Computed values

[HSE06@PBE] Hf3SnO8 [Amm2], +3.6% biaxial strain in the (001) plane: calculated direct band gap = 3.971 eV
[DFT-r2SCAN] SrAl2HfO6 [R32]: calculated direct band gap = 4.350 eV
[PBEsol0] lead(II) telluride (PbTe) [P63/mmc]: calculated direct band gap = 1.940 eV [observed: PbTe (rocksalt, Fm-3m): smallest direct gap 0.32 eV (300 K, direct)]
[HSE06@PBE] LiCaLaHf3O9 [P3m1]: calculated direct band gap = 5.849 eV
[HSE06@PBE] ordered Li3OCl0.5Br0.5 [P4/mmm], +2.4% uniaxial strain along [001]: calculated direct band gap = 6.085 eV
[DFT-HSE06] B2PAs [P-4m2]: calculated direct band gap = 2.030 eV
[PBE+D3] ordered Sn0.75Ge0.25O2 [P2/m]: calculated direct band gap = 1.672 eV
[HSEsol] Ga3SbAs2 [I-4m2]: calculated direct band gap = 0.473 eV
[MS2] FeNiSi2 [P21] (remark: doubtful: the gap is so narrow that the bands may be crossed or inverted): calculated direct band gap = 0.227 eV
[HSE06@PBE] ordered Ta1.5Nb0.5O5 [Pm]: calculated direct band gap = 4.340 eV
[HSE06@PBE] Al2BN3 [P63mc]: calculated direct band gap = 5.942 eV
[DFT-HSE06] CaMgAsBr [Pmm2]: calculated direct band gap = 2.009 eV
[r2SCAN+rVV10] GaSb3Se3Te3 [P3m1]: calculated direct band gap = 0.316 eV
[DFT-HSE06] ζ-niobia: calculated direct band gap = 4.139 eV [observed: Nb2O5 (orthorhombic, Pbam): band gap 3.5 eV]
[DFT-PBEsol] GaOCl, sheet: calculated direct band gap = 1.321 eV
[HSE03] TiPtS3Se, sheet: calculated direct band gap = 1.677 eV
[rev-vdW-DF2] GeBi2Sb2Se7 [P-3m1]: calculated direct band gap = 0.159 eV
[GW (G₀W₀@PBEsol)] ordered In0.5Ga0.5N [R3m], -3.6% biaxial strain in the (0001) plane, other dimensions held: calculated direct band gap = 0.860 eV [observed: In0.5Ga0.5N (alloy, wurtzite, P63mc): band gap 1.75 eV (film, 295 K, optical absorption)]
[PBE0] SrBaTi2O6 [P4/mmm], +2% biaxial strain in the (001) plane: calculated direct band gap = 4.174 eV [observed: SrBaTi2O6 (alloy, Pm-3m): smallest direct gap 3.96 eV (film, optical transmittance)]
[DFT-PBE] KBiTi2O6 [Fm-3m]: calculated direct band gap = 1.647 eV [observed: K0.5Bi0.5TiO3 (alloy, P4mm): optical gap 3.01 eV (ceramic, direct, (αhν)^2 plot, UV-visible Tauc plot)]
[DFT-r2SCAN] TlAsI4 [Cmmm], on the lattice of TlSbI4: calculated direct band gap = 0.772 eV
[DFT-HSE06] MoSSe [P-6m2], +2.25% shear strain between [1-100] and [0001]: calculated direct band gap = 1.218 eV
[HSE06@PBE] Sb2SSeI2, freestanding sheet, -3% biaxial strain in its plane: calculated direct band gap = 2.500 eV
[r2SCANh] strontium titanium oxide (SrTiO3) [R3m]: calculated direct band gap = 3.829 eV [observed: SrTiO3 (cubic perovskite, Pm-3m): smallest direct gap 3.77 eV (single crystal, 300 K, spectroscopic ellipsometry)]
[PBE0@PBE] ordered Si0.5Ge0.5 [Pmm2]: calculated direct band gap = 1.807 eV
[TASK] chalcopyrite copper indium diselenide [I-42d], +1.6% biaxial strain in the (100) plane: calculated direct band gap = 0.374 eV [observed: unstrained CuInSe2 (chalcopyrite, I-42d): band gap 1.04 eV (single crystal, 300 K, spectroscopic ellipsometry)]
[vdW-DF-cx] magnesium metastannate (MgSnO3) [R32]: calculated direct band gap = 2.371 eV
[DFT (LDA)] ordered PbZr0.5Ti0.5O3 [Pmm2]: calculated direct band gap = 2.238 eV
[DFT-PBE] KNaZn2F6 [Fm-3m], at 3 GPa: calculated direct band gap = 3.504 eV
[PBE0] YScO3 [P3m1]: calculated direct band gap = 6.371 eV
[PBEsol+D3] Ag3Cu3N2 [P-4m2]: calculated direct band gap = 0.516 eV
[DFT-r2SCAN] CdSeMoO6, freestanding sheet, +1.5% biaxial strain in its plane: calculated direct band gap = 3.805 eV